When ordered Hf0.5Ti0.5N (space group Pmmn) (-1% (001) biaxial strain) is calculated with DFT (PBE), the calculated E_gap is 0.00 eV.
When Li5VO5 (space group C2/c) is calculated with r2SCAN meta-GGA, the max. atomic spin moment ms is 0.000 μ_B.
We ran PBE+D3(BJ) on Sn3S5Se (space group P3m1) and found that its formation energy is -0.50 eV atom⁻¹.
We ran DFT (PBEsol) on ordered Ga0.5Al0.5P (space group R3m) (keeping the GaAlAs2 lattice) (remark: without LO-TO splitting) and found that its highest phonon wavenumber at q = 0 (without LO–TO splitting) is 376 1/cm.
We ran SCAN on LuInO3 (space group R-3c) and found that its calculated E_gap is 1.86 eV.
We ran PBE+D3(BJ)+U on Cu2ZnSnO4 (space group P4mm) (pressure: 3 GPa) and found that its calculated E_gap is 0.00 eV.
We ran DFT (PBEsol) on InGaAl2N4 (space group I-4) (pressure: 7.5 GPa) and found that its relative volume change is -3.780 %.
We ran DFT-LDA on CaF2-type CoSi2 (+1% (001) biaxial strain) and found that its atomic volume is 12.4 Å3/atom. In experiments on unstrained CoSi2 (Fm-3m), the volume is 12.87 Å³/atom (diffraction).
When Rb2MnSe2 (space group Ibam) is calculated with DFT (PBE), the max. atomic spin moment ms is 4.238 μ_B.
We ran PET-MAD-S 1.6 (machine-learned potential) on SiGe (space group R-3m) (+2% uniaxial strain along [11-20]) (remark: without LO-TO splitting) and found that its highest phonon wavenumber at q = 0 (without LO–TO splitting) is 484 1/cm. In the lab, Si0.5Ge0.5 (diamond-type random alloy, Fd-3m) shows a highest zone-centre phonon of 490 cm⁻¹ (film, 300 K, Raman scattering).
We ran Stillinger-Weber (force field) on ordered HgSe0.4Te0.6 (space group I-4m2) and found that its compression modulus is 46 GPa.
We ran PET-OMAD-S (machine-learned potential) on LaIn2N3 (space group P-3m1) and found that its G_Hill is 96.87 GPa, its polycrystalline Young's modulus (Hill) is 238.9 GPa, its stiffness matrix element C11 is 298.8 GPa, its stiffness matrix element C12 is 101.5 GPa, its stiffness matrix element C13 is 36.77 GPa and its stiffness matrix element C33 is 394.9 GPa.
When Mg2SSe (space group P-4m2) (+0.5% uniaxial strain along [110]) is calculated with WC, the calculated E_gap is 2.68 eV.
We ran DFT (PBEsol) on L12 NbCo3 (space group Pm-3m) and found that its electronic density of states near the Fermi level (within about 0.2 eV) is 0.986 states/eV per atom, its average vF is 2.639 10⁵ m/s, its G_Hill is 148.3 GPa, its polycrystalline Young's modulus (Hill) is 374.4 GPa, its stiffness matrix element C11 is 408.8 GPa and its stiffness matrix element C12 is 189.7 GPa.
We ran PBEsol+SOC on ThSb (space group Pm-3m) and found that its formation energy is -0.85 eV atom⁻¹.
When B2 NiAl (space group Pm-3m) is calculated with r2SCAN meta-GGA, the compression modulus is 177 GPa. In the lab, it shows a bulk modulus of 166 GPa.
When WNbAl10 (space group P312) is calculated with rev-vdW-DF2 (remark: doubtful), the electronic density of states near the Fermi level (within about 0.4 eV) is 0.294 states/eV per atom.
We ran PBE+U on K2Fe3TiF12 (space group C2/m) and found that its max. atomic spin moment ms is 3.780 μ_B.
When ordered Ge0.125Si0.875 (space group Pm) (keeping the PbSi7 lattice) is calculated with GFN1-xTB (tight binding), the calculated direct band gap is 0.568 eV.
We ran rSCAN on NdAu2Sn2 (space group I4/mmm) and found that its atomic volume is 24.5 Å3/atom.
We ran DFT-LDA on Ga2Al2AsSb3 (space group R3m) (uniaxial strain ∥ [0001]: -0.75%) and found that its atomic volume is 26.5 Å3/atom.
When a two-dimensional (2D) nanosheet of Sb2TaNbS8 is calculated with DFT (PBE) (remark: without LO-TO splitting), the highest phonon wavenumber at q = 0 (without LO–TO splitting) is 335 1/cm.
We ran EAM (force field) on awaruite (Ni3Fe) (pressure: 5 GPa) and found that its atomic volume is 10.2 Å3/atom. In experiments on Ni3Fe (Pm-3m) at ambient pressure, the volume is 11.14 Å³/atom (diffraction).
We ran MACE-MPA-0+D3(BJ) (machine-learned potential) on Ti2ZrS6 (space group P-3m1) and found that its atomic volume is 20.1 Å3/atom.
When CdHgSe2 (space group P3m1) (-4.5% biaxial strain in the (11-20) plane, other dimensions held) is calculated with Stillinger-Weber (force field), the frequency of the lowest Γ-point optical mode (negative values denote imaginary frequencies) is 58.64 1/cm.
When Co (space group Fm-3m) is calculated with WC+SOC, the magnetic moment is 1.66 Bohr magnetons per atom. Measurements on Co (Fm-3m) find a saturation moment per atom of 1.7 μB (fcc, bulk phase value).
We ran PET-OMat-S+D3(BJ) (machine-learned potential) on AlAsS2Se2 (space group P-4) (+2% strain along [110], no Poisson relaxation) and found that its strain energy is 0.994 meV/atom and its σ_uniaxial (tensile > 0) is 0.606 GPa.
We ran DFT (PBE) on 4H-SiC (-0.8% (0001) biaxial strain) and found that its calculated direct band gap is 3.306 eV. In the lab, unstrained SiC (3C, F-43m) shows a smallest direct gap of 5.8 eV (X5v-X1c critical point transition, assigned with band calculation, reflectivity).
When MnFe2Pt (space group Pmm2) is calculated with revTPSS, the magnetic moment is 2.36 Bohr magnetons per atom.
We ran DFT (PBEsol) on ordered Nb0.5Ta0.5W (space group Cmm2) and found that its atomic volume is 16.5 Å3/atom.
We ran DFT-LDA on ordered Zr0.5Hf0.5Si (space group Pmmm) (keeping the ZrTaSi2 lattice) and found that its electronic density of states near the Fermi level (within about 0.2 eV) is 0.440 states/eV per atom and its average vF is 4.510 10⁵ m/s.
We ran DFT (PBEsol) on CoIrAl2 (space group P4/mmm) and found that its magnetic moment is 0.04 Bohr magnetons per atom.